Simulation summary

Within r²SCAN, CoAu2In2 (P3m1, No. 156) is found to have a density of electronic states g(E) within roughly 0.2 eV on either side of the Fermi level of 0.387 states/eV per atom, a near-E_F spin polarization of -17.63 %, a C11 of 94.49 GPa, a C12 of 137.9 GPa, a C13 of 70.56 GPa and a C33 of 153.4 GPa.

TaMoN (P4/nmm, No. 129) (+2% uniaxial strain along [001], other dimensions held) was studied in vdW-DF3-opt2, where its density of electronic states g(E) within roughly 0.2 eV on either side of the Fermi level equals 0.268 states/eV per atom.

CrRh (Pmma, No. 51) (+3.6% shear strain between [010] and [001]) was studied in LAK, where its density of electronic states g(E) within roughly 0.2 eV on either side of the Fermi level equals 1.050 states/eV per atom and its average v_F equals 3.463 10⁵ m/s.

A sheet of WMo2ReS8 (-1% uniaxial strain along a shortest lattice vector) was studied in PBEsol, where its density of electronic states g(E) within roughly 0.2 eV on either side of the Fermi level equals 0.584 states/eV per atom, its strain energy equals 0.903 meV/atom and its 2D uniaxial stress σ (positive in tension) equals -0.646 N/m.

GdCoSn2 (Cmmm, No. 65) was studied in r²SCAN, where its density of electronic states g(E) within roughly 0.2 eV on either side of the Fermi level equals 0.512 states/eV per atom, its near-E_F spin polarization equals 1.27 % and its largest on-site spin moment equals 6.827 μ_B.

PtNi2Ge4 (R-3m) (-2.4% biaxial strain in the (0001) plane) was studied in LDA, where its density of electronic states g(E) within roughly 0.2 eV on either side of the Fermi level equals 0.337 states/eV per atom, its strain energy equals 16.22 meV/atom and its average in-plane normal stress (+ tensile, − compressive) equals -7.554 GPa.

Within HISS, Ta5Al (C2/m, No. 12) (at 6 GPa) is found to have a density of electronic states g(E) within roughly 0.2 eV on either side of the Fermi level of 0.486 states/eV per atom.

Ti7AlN2 (Fm-3m, No. 225) was studied in revTPSS, where its density of electronic states g(E) within roughly 0.2 eV on either side of the Fermi level equals 1.017 states/eV per atom.

Y2Ni4In3 (P-3m1, No. 164) was studied in r²SCAN, where its density of electronic states g(E) within roughly 0.2 eV on either side of the Fermi level equals 0.597 states/eV per atom.

Hf6CoSe2 (P-62m, No. 189) (+0.8% uniaxial strain along [1-100]) was studied in HSE06, where its density of electronic states g(E) within roughly 0.2 eV on either side of the Fermi level equals 0.394 states/eV per atom, its strain energy equals 0.607 meV/atom and its uniaxial stress σ (positive in tension) equals 1.349 GPa.

Cu4InSn2Sb (I4/mmm) was studied in vdW-DF2, where its density of electronic states g(E) within roughly 0.2 eV on either side of the Fermi level equals 0.517 states/eV per atom.

NbW3Mo (Fmm2, No. 42) (at 8 GPa) was studied in r²SCAN, where its density of electronic states g(E) within roughly 0.2 eV on either side of the Fermi level equals 0.409 states/eV per atom.

Ge3TeSSe4 (P3m1) (on the lattice of Pt3TeSSe4) was studied in HSE06+D3(BJ), where its density of electronic states g(E) within roughly 0.2 eV on either side of the Fermi level equals 0.207 states/eV per atom.

TaAgCu (P4/nmm, No. 129) was studied in PBEsol, where its density of electronic states g(E) within roughly 0.2 eV on either side of the Fermi level equals 0.435 states/eV per atom.

LaCu5 (F-43m, No. 216) was studied in vdW-DF-cx, where its density of electronic states g(E) within roughly 0.2 eV on either side of the Fermi level equals 0.486 states/eV per atom.

BaCa2Sn (Cmcm, No. 63) was studied in r2SCAN-L, where its density of electronic states g(E) within roughly 0.2 eV on either side of the Fermi level equals 0.409 states/eV per atom.

Within HSE06, CoRh4Ni2Cu (P4mm, No. 99) (on the lattice of CoPt4Ni2Cu) is found to have a density of electronic states g(E) within roughly 0.2 eV on either side of the Fermi level of 0.631 states/eV per atom, a near-E_F spin polarization of -56.76 % and a largest on-site spin moment of 2.368 μ_B.

Within WC, BaPdSiGe2 (I4mm) (+1.5% biaxial strain in the (001) plane) is found to have a density of electronic states g(E) within roughly 0.2 eV on either side of the Fermi level of 0.387 states/eV per atom.

YO2 (Fm-3m) was studied in TPSS, where its density of electronic states g(E) within roughly 0.2 eV on either side of the Fermi level equals 1.499 states/eV per atom and its average v_F equals 2.150 10⁵ m/s.

Mn2AlB2 MAB phase (+2% uniaxial strain along [001], other dimensions held) was studied in PBEsol, where its density of electronic states g(E) within roughly 0.2 eV on either side of the Fermi level equals 0.562 states/eV per atom, its near-E_F spin polarization equals 44.70 %, its largest on-site spin moment equals 0.439 μ_B, its strain energy equals 4.852 meV/atom and its uniaxial stress σ (positive in tension) equals 8.158 GPa. Experimentally, unstrained Mn2AlB2 (Cmmm) has an ordered moment of 0.71 μB (for Mn, 1.6 K, neutron powder diffraction).

Within mBEEF, TiCu4Al3 (P4/mmm, No. 123) is found to have a density of electronic states g(E) within roughly 0.2 eV on either side of the Fermi level of 0.486 states/eV per atom.

Within r²SCAN, Rh8Cu (I4/mmm, No. 139) is found to have a density of electronic states g(E) within roughly 0.2 eV on either side of the Fermi level of 1.586 states/eV per atom.

Within r²SCAN, SrRuSn3 (I4mm, No. 107) is found to have a density of electronic states g(E) within roughly 0.2 eV on either side of the Fermi level of 0.688 states/eV per atom.

Within r²SCAN, V5Se4 (I4/m, No. 87) (+1.5% uniaxial strain along [100]) is found to have a density of electronic states g(E) within roughly 0.2 eV on either side of the Fermi level of 0.695 states/eV per atom, a strain energy of 1.305 meV/atom and a uniaxial stress σ (positive in tension) of 1.838 GPa.